We ran rev-vdW-DF2 on monoclinic Cu4 S3 Se3 Zr2 in No. 8 ((001) plane strained biaxially by -1.5%) and found that its computed smallest valence-to-conduction band gap at the same k-point is 0.487 eV.

We ran GGA-PBEsol on orthorhombic Cd3 S1 Se4 Sn2 in No. 44 and found that its computed smallest valence-to-conduction band gap at the same k-point is 1.446 eV.

We ran LDA on tetragonal lead tetrachloride in No. 121 (at 6 GPa) and found that its computed smallest valence-to-conduction band gap at the same k-point is 1.158 eV.

When rhombohedral germanium telluride (at 1.5 GPa) is calculated with HSE, the computed smallest valence-to-conduction band gap at the same k-point is 0.883 eV.

We ran AK13 on In5GaN6 in P31m and found that its computed smallest valence-to-conduction band gap at the same k-point is 0.704 eV.

We ran r²SCAN on monoclinic magnesium metavanadate in No. 12 and found that its computed smallest valence-to-conduction band gap at the same k-point is 3.157 eV.

Measurements on unstrained Cu2 Mg1 S4 Si1 (Pmn21) find a band gap of 3.2 eV (powder, UV/Vis/NIR diffuse reflectance). We ran mBEEF on tetragonal Cu2 Mg1 S4 Si1 in No. 121 ((001) plane strained biaxially by +0.75%) and found that its computed smallest valence-to-conduction band gap at the same k-point is 2.316 eV.

We ran DD-RSH-CAM on CuInSiTe4 in I-4 and found that its computed smallest valence-to-conduction band gap at the same k-point is 1.975 eV.

When Sr2ScAuO6 in Fm-3m (on the lattice of Ba2ScAuO6) is calculated with r²SCAN+D3(BJ), the computed smallest valence-to-conduction band gap at the same k-point is 1.806 eV.

When tetragonal Ba1 Mg1 Se4 Zr1 in No. 125 ((001) plane strained biaxially by +2.4%) is calculated with DSH, the computed smallest valence-to-conduction band gap at the same k-point is 4.291 eV.

We ran DD-RSH-CAM on trigonal Al2 Ga1 N6 Sc3 in No. 164 and found that its computed smallest valence-to-conduction band gap at the same k-point is 3.627 eV.

We ran optB88-vdW on rhombohedral Ba2 F1 N1 in No. 166 ((0001) plane strained biaxially by +1.6%) and found that its computed smallest valence-to-conduction band gap at the same k-point is 0.940 eV.

When tetragonal N2 O1 Ti2 in No. 139 is calculated with WC, the computed smallest valence-to-conduction band gap at the same k-point is 0.977 eV.

Measurements on unstrained SiC (3C, F-43m) find a smallest direct gap of 6.0 eV (298 K). When wurtzite silicon carbide (uniaxial strain ε = +2.4% along [11̄00]) is calculated with HSE, the computed smallest valence-to-conduction band gap at the same k-point is 4.903 eV.

We ran evGW0@r²SCAN on cubic As1 Au1 Ca1 Sr1 in No. 216 (lattice fixed to that of SrCaAuSb) and found that its computed smallest valence-to-conduction band gap at the same k-point is 0.726 eV.

When triclinic In1 P1 S3 Se1 in No. 1 (+3% axial strain along [001] at fixed cross-section) is calculated with HISS, the computed smallest valence-to-conduction band gap at the same k-point is 3.764 eV.

When triclinic Ba2 Ga2 Nb1 O10 Ta1 in No. 2 ((001) plane strained biaxially by +2.4%) is calculated with HSE, the computed smallest valence-to-conduction band gap at the same k-point is 4.706 eV.

We ran LDA on tetragonal Cu2 La1 Lu1 O2 Te2 in No. 99 and found that its computed smallest valence-to-conduction band gap at the same k-point is 1.049 eV.

We ran CAM-B3LYP+SOC on tetragonal Cd1 K2 O4 Pb1 in No. 121 and found that its computed smallest valence-to-conduction band gap at the same k-point is 5.271 eV.

When Ca6SnO8 in Fm-3m (at 1.5 GPa) is calculated with HSE, the computed smallest valence-to-conduction band gap at the same k-point is 4.968 eV.

We ran HSE12s on rhombohedral Ag3 F7 Ti1 in No. 160 (uniaxial strain ε = -1% along [112̄0]) and found that its computed smallest valence-to-conduction band gap at the same k-point is 3.900 eV.

We ran PBE0 on cubic cesium platinide in No. 225 and found that its computed smallest valence-to-conduction band gap at the same k-point is 2.775 eV.

When Al1 Ga2 N3 (alloy, P63mc) is measured, the band gap is 4.09 eV (film, photoluminescence peak). When trigonal Al1 Ga2 N3 in No. 156 (uniaxial strain ε = -1.5% along [0001]) is calculated with DD-RSH-CAM, the computed smallest valence-to-conduction band gap at the same k-point is 4.272 eV.

When hexagonal aluminum monosulfide in No. 194 (lattice fixed to that of GaS) is calculated with HSE06+D3, the computed smallest valence-to-conduction band gap at the same k-point is 3.202 eV.

We ran WC on SrFI in P4/nmm (on the lattice of BaFI) and found that its computed smallest valence-to-conduction band gap at the same k-point is 3.806 eV.

We ran HISS on Sc3Y2GaN6 in P3m1 (on the lattice of Sc3In2GaN6) and found that its computed smallest valence-to-conduction band gap at the same k-point is 4.337 eV.

We ran GGA-PBEsol on cubic Ba2 Ca1 O6 Se1 in No. 225 and found that its computed smallest valence-to-conduction band gap at the same k-point is 2.435 eV.

When monoclinic Ca1 N2 O8 Sn1 in No. 12 is calculated with DD-RSH-CAM, the computed smallest valence-to-conduction band gap at the same k-point is 6.990 eV.

When rhombohedral Ge2 Ni1 Pt1 Ti2 in No. 160 (uniaxial strain ε = -1% along [0001]) is calculated with HSE, the computed smallest valence-to-conduction band gap at the same k-point is 1.695 eV.

When rhombohedral Na1 O2 Y1 in No. 166 (lattice fixed to that of YCuO₂) is calculated with HSE, the computed smallest valence-to-conduction band gap at the same k-point is 3.292 eV.

We ran HSE on CsAcSe2 in P63/mmc (on the lattice of CsAcS2) and found that its computed smallest valence-to-conduction band gap at the same k-point is 3.230 eV.

We ran HSE on antiperovskite Ca₃SnO in No. 221 and found that its computed smallest valence-to-conduction band gap at the same k-point is 0.437 eV.